DFT results

We ran r²SCAN on the neutral Sr_Ca defect (site 2 of 3) in SrCa₅Ag₆ (P2/m) (calculated in a cell of 24 atoms) and found that its average DOS within approximately ±0.4 eV of the Fermi level is 0.661 states/eV per atom.

We ran HSE12 on the (10-10) facet of Sc₃Pt₂Ga₃ (P-62m) (12.2 Å thick film) and found that its calculated band-gap energy is 0.0 eV.

When the (1 0 0) facet of In₂GaAl₂Sb₅ (I-4m2) (4.5 Å thick film) is calculated with HSE06, the average nearest-neighbor distance is 2.671 Å, the z_max − z_min of the slab's atomic positions is 3.458 Å and the shortest interatomic distance is 2.606 Å.

When the (1 1 0) facet of NbWO₄ (I4₁md) (4.9 Å thick film) is calculated with r²SCAN, the average DOS within approximately ±0.2 eV of the Fermi level is 0.139 states/eV per atom.

When the neutral v_Mo defect (3-fold site) in Zr₂Mo₂C₃ (R3m) (calculated in a cell of 28 atoms) is calculated with OFR2, the average DOS within approximately ±0.4 eV of the Fermi level is 0.504 states/eV per atom.

When Y₂RuNi₃Ga₄ (P-4m2) is calculated with PBEsol, the average DOS within approximately ±0.4 eV of the Fermi level is 0.605 states/eV per atom.

We ran rev-vdW-DF2 on the Bi_Zr defect in ZrWMo₂S₈ (P3m1) (1/4 substitution) (remark: doubtful: it includes the strain energy of another functional's geometry) and found that its substitutional energy is 6.0 eV.

When In substituting for Si in orthorhombic BeSiN2 (Pna21) (1 in 8) is calculated with r²SCAN, the lattice parameter a is 5.048 Å, the b-axis length is 5.793 Å, the unit-cell parameter c is 4.745 Å, the doped-site bond distance d_avg, averaged over the 4 nearest neighbours is 2.058 Å and the relative change in volume per atom is 4.060 %.

We ran HSE03 on the Sn_Ge defect in B20 RuGe (x_Sn = 25%) and found that its calculated largest gap near EF is 0.363 eV and its calculated energy of the lowest unoccupied state relative to the highest occupied state is 0.363 eV. Experimentally, undoped RuGe (B20 cubic, P213) has a band gap of 0.15 eV (ceramic, electrical resistivity).

We ran HSE06 on the (1 1 0) facet of Ti₂CoGa (P4/mmm) (9.8 Å thick film) and found that its electron work function is 4.2 eV.

When the Mg_Mn defect in AgMnSe₂ (R3m) (1/7 substitution) is calculated with HSE12s (remark: not the ground state), the total magnetic moment per cell is 23 μB and the largest single-site spin moment (m_max) is 4.293 μB.

When the (1 1 0) facet of Heusler ZrCo₂Al (10.6 Å thick film) is calculated with HSE12s, the spin polarization near the Fermi level is -33.29 % and the largest single-site spin moment (m_max) is 1.763 μB.

When Pd2AgS3 (P-3m1) is calculated with WC, the calculated energy of the lowest unoccupied state relative to the highest occupied state is 0.000 eV.

We ran rev-vdW-DF2 on the Ir_Rh defect in RhSn₂ (I4/mcm) (1/8 substitution) (remark: doubtful: it includes the strain energy of another functional's geometry) and found that its substitutional energy is 0.5 eV.

When LaYBi (P4/nmm) is calculated with PBEsol, the min. optical phonon freq. at Γ (imag. as negative) is 51.29 1/cm.

We ran SevenNet-0 (machine-learned potential) on HfTi₃Ta₄Cr₄ (P2/m) and found that its transverse acoustic velocity vT in polycrystalline form is 1.918 km/s and its elastic Debye temperature θD is 256.9 K.

When the As_Sb defect (next to 1 Co, 1 Rh and 2 Sb) in RhCo₃Sb₁₂ (R-3) (1/24 substitution) is calculated with rVV10, the calculated energy of the lowest unoccupied state relative to the highest occupied state is 0.089 eV.

We ran BLYP on the (11-20) facet of AuCu₅Sn₆ (P-31m) (7.2 Å thick film) (remark: doubtful: it includes the strain energy of another functional's geometry) and found that its surface energy σ is 0.6 J/m².

We ran r²SCAN on the (11-20) facet of BaCaAu₂As₂ (P-3m1) (4.5 Å thick film) (remark: doubtful: it includes the strain energy of another functional's geometry) and found that its surface energy σ is 0.8 J/m².

We ran r²SCAN+D4 on the In_Al defect in AuAl (P-6m2) (x_In = 5.56%) and found that its average DOS within approximately ±0.4 eV of the Fermi level is 0.282 states/eV per atom.

We ran r²SCAN on the (0 1 0) facet of TiIr (Cmcm) (4.1 Å thick film) and found that its average nearest-neighbor distance is 2.602 Å, its z_max − z_min of the slab's atomic positions is 2.131 Å and its shortest interatomic distance is 2.602 Å.

When the neutral Oᵢ defect in CaPbTi₂O₆ (Amm2) (40-atom supercell, elemental reference states) is calculated with OFR2 (remark: doubtful: it includes the strain energy of another functional's geometry), the formation enthalpy is 0.9 eV.

We ran PBEsol on the neutral v_In defect (site 4 of 6) in In₆AlP₃As₄ (Cm) (calculated in a cell of 42 atoms) and found that its average DOS within approximately ±0.4 eV of the Fermi level is 0.482 states/eV per atom.

We ran PBEsol on LiCu₃Cl₄ (I-42m) and found that its E_form is -0.8 eV atom⁻¹.